Simulation summary

Calculations on beta-Al$_{2}$TiO$_{5}$ with B3PW91 yield a computed width of the largest electronic gap close to E$_{F}$ of 5.070 eV and a computed HOMO-LUMO gap of 5.070 eV.

With AM05, we obtain for Se substituting for S (next to 1 Ge) in Ag2GeS3 [Cmc21] (1 in 24) a computed width of the largest electronic gap close to E$_{F}$ of 0.537 eV and a computed HOMO-LUMO gap of 0.537 eV. When undoped Ag2GeS3 (Cmc21) is measured, the band gap is 2.04 eV (powder, UV-vis diffuse reflectance).

With DD-r²SCANH, we obtain for Cd$_{3}$Zn$_{2}$S$_{5}$ [C2] a computed width of the largest electronic gap close to E$_{F}$ of 2.998 eV and a computed HOMO-LUMO gap of 2.998 eV.

Calculations on neutral interstitial Li (Li$_{\mathrm{i}}$) in K$_{2}$PdO$_{2}$ [Cmc2$_{1}$] (calculated in a cell of 30 atoms) with r²SCAN+D3(BJ) yield a computed width of the largest electronic gap close to E$_{F}$ of 1.038 eV and a computed HOMO-LUMO gap of 0.322 eV.

Calculations on molybdite (MoO$_{3}$) with revPBE0 yield a computed width of the largest electronic gap close to E$_{F}$ of 4.051 eV and a computed HOMO-LUMO gap of 4.051 eV. In experiments on it, the band gap is 3.2 eV (orthorhombic alpha-MoO3).

Calculations on the neutral Cs self-interstitial (Cs$_{\mathrm{i}}$) in CsHgAlF$_{6}$ [P312] (calculated in a cell of 27 atoms) with HSE06 hybrid DFT yield a computed width of the largest electronic gap close to E$_{F}$ of 2.991 eV, a computed HOMO-LUMO gap of 1.502 eV, a total magnetic moment per cell of 1 μB and a largest atomic spin magnetic moment of 0.382 μB.

Calculations on Al incorporated on the Si sublattice (Al$_{\mathrm{Si}}$) in Cs$_{2}$SiF$_{6}$ [Fm$\bar{3}$m] (sublattice concentration 1/4) with BEEF-vdW yield a computed width of the largest electronic gap close to E$_{F}$ of 7.046 eV and a computed HOMO-LUMO gap of 0.000 eV.

With HSE06 hybrid DFT, we obtain for Ba incorporated on the Sr sublattice (Ba$_{\mathrm{Sr}}$) (site 1 of 2) in pseudowollastonite-type SrSiO$_{3}$ (sublattice concentration 1/6) a computed width of the largest electronic gap close to E$_{F}$ of 6.341 eV and a computed HOMO-LUMO gap of 6.341 eV.

With HSE06 hybrid DFT, we obtain for I incorporated on the Br sublattice (I$_{\mathrm{Br}}$) (5-fold site) in Li$_{2}$MgBr$_{4}$ [Cmmm] (6.25% I doping) a computed width of the largest electronic gap close to E$_{F}$ of 5.420 eV and a computed HOMO-LUMO gap of 5.420 eV.

Calculations on RuAl$_{2}$ [I4/mmm] with HSE06 hybrid DFT yield a computed width of the largest electronic gap close to E$_{F}$ of 0.488 eV and a computed HOMO-LUMO gap of 0.488 eV. In experiments on RuAl2 (Fddd), the band gap is 0.3 eV (polycrystal, 95% dense, Arrhenius fit of resistivity above 500 K).

With DFT (PBEsol), we obtain for a neutral vacancy on the Rh sublattice (V$_{\mathrm{Rh}}$) in a sheet of RhPoBr (calculated in a cell of 36 atoms) a computed width of the largest electronic gap close to E$_{F}$ of 0.341 eV and a computed HOMO-LUMO gap of 0.341 eV.

Calculations on a neutral vacancy on the O sublattice (V$_{\mathrm{O}}$) (site 1 of 2) in Ca$_{2}$ZnO$_{3}$ [Immm] (calculated in a cell of 30 atoms) with GW (G₀W₀@r²SCAN) (remark: doubtful) yield a computed width of the largest electronic gap close to E$_{F}$ of 2.178 eV.

Calculations on a neutral Ag-on-Bi antisite defect (Ag$_{\mathrm{Bi}}$) in Cs$_{4}$Ag$_{2}$PBi [Amm2] (calculated in a cell of 32 atoms) with GW (G₀W₀@r²SCAN) yield a computed width of the largest electronic gap close to E$_{F}$ of 0.948 eV and a computed HOMO-LUMO gap of 0.948 eV.

With HSE06 hybrid DFT, we obtain for Al incorporated on the Zn sublattice (Al$_{\mathrm{Zn}}$) (site 1 of 4) in BeZn$_{7}$Te$_{8}$ [Amm2] (sublattice concentration 1/14) a computed width of the largest electronic gap close to E$_{F}$ of 2.147 eV and a computed HOMO-LUMO gap of 0.000 eV.

With HISS, we obtain for La incorporated on the Y sublattice (La$_{\mathrm{Y}}$) in Y$_{3}$InO$_{6}$ [R$\bar{3}$] (sublattice concentration 1/12) (remark: doubtful: the cell isn't fully relaxed) a computed width of the largest electronic gap close to E$_{F}$ of 6.070 eV and a computed HOMO-LUMO gap of 6.070 eV. As measured, Y1.5In0.5O3 (alloy, Ia-3) has a band gap of 4.7 eV (film, UV-vis transmission).

With HSE06 hybrid DFT, we obtain for YLuGe$_{2}$O$_{7}$ [C2] a computed width of the largest electronic gap close to E$_{F}$ of 5.810 eV and a computed HOMO-LUMO gap of 5.810 eV.